Calculated properties

compound, space group, system, method, remark, result, observed
NbCo4Al3, "I4/mmm, #139", -, SevenNet-l3i5 (machine-learned potential), -, average volume per atom 12.5 Å³/atom, -
Hf3NbC2Si2, "P-3m1, #164", P-3m1 order with 0% unlike pairs, r2SCAN, -, average volume per atom 15.0 Å³/atom, -
C2HgN2, "I-42d, #122", +3% shear strain between [110] and [001], r²SCAN+D3(BJ), -, electron effective mass 1.24 m0, -
La5As3, "P63/mcm, #193", -, LDA, doubtful: it includes the strain energy of another functional's geometry, formation enthalpy -1.15 eV atom⁻¹, -
La3Cu3Sb4, I-43d, +0.75% biaxial strain in the (110) plane, PET-OMat-S (machine-learned potential), -, average volume per atom 24.4 Å³/atom, -
lithium arsenate, "P-43n, #218", -, PBEsol, -, formation enthalpy -1.83 eV atom⁻¹, "Li3AsO4 (Pmn21): formation enthalpy -1702 kJ/mol (298 K, Barin's thermochemical tables)"
In2AlPAs2, "P-3m1, #164", -, HSE06, -, calculated band gap 0.00 eV, -
Mg3Y2Co2, "Cmmm, #65", +2.4% shear strain between [100] and [010], r2SCAN, -, mean distance to the closest neighbouring atom 2.719 Å; shortest Co nearest-neighbour distance 2.210 Å; longest Co–neighbour distance in the first coordination sphere 2.233 Å, -
BaPbCu2Se2F2, "P4mm, #99", -, SevenNet-l3i5 (machine-learned potential), -, average volume per atom 19.9 Å³/atom, -
CuZnAs, "P63mc, #186", "-4.5% biaxial strain in the (11-20) plane, other dimensions held", vdW-DF-cx, -, electronic DOS in a window of about ±0.2 eV centered on the Fermi energy 0.079 states/eV per atom, -
Ta2Co6B, Fm-3m, no spin, LDA, -, calculated band gap 0.00 eV, -
Zr3Au2, "I4/mmm, #139", -, PBEsol, -, bulk elastic modulus 126 GPa, -
TiW2Mn, "P4/nmm, #129", +2.4% biaxial strain in the (001) plane, r2SCAN, -, unit cell dimension a 4.449 Å; unit-cell edge length c 6.067 Å; theoretical density 13.01 g/cm3; mean distance to the closest neighbouring atom 2.665 Å; shortest W nearest-neighbour distance 2.675 Å; longest W–neighbour distance in the first coordination sphere 3.168 Å, -
Cd4Zn2S3Te3, Cm, +0.5% biaxial strain in the (001) plane, Stillinger-Weber (force field), -, E_strained − E_unstrained 0.463 meV/atom; half-trace of the in-plane stress tensor (compression negative) 0.542 GPa, -
In2Al5As4Sb3, "R3m, #160", -, r2SCAN, doubtful: the gap is so narrow that the bands may be crossed or inverted, calculated Eg^dir 0.063 eV, -
HfNbAg, "I4mm, #107", -, PBEsol+DMFT, -, max. long-lived d moment (PM state) 0.100 μB; largest equal-time local magnetic moment of any d shell 1.761 μB; mass enhancement factor 1.053, -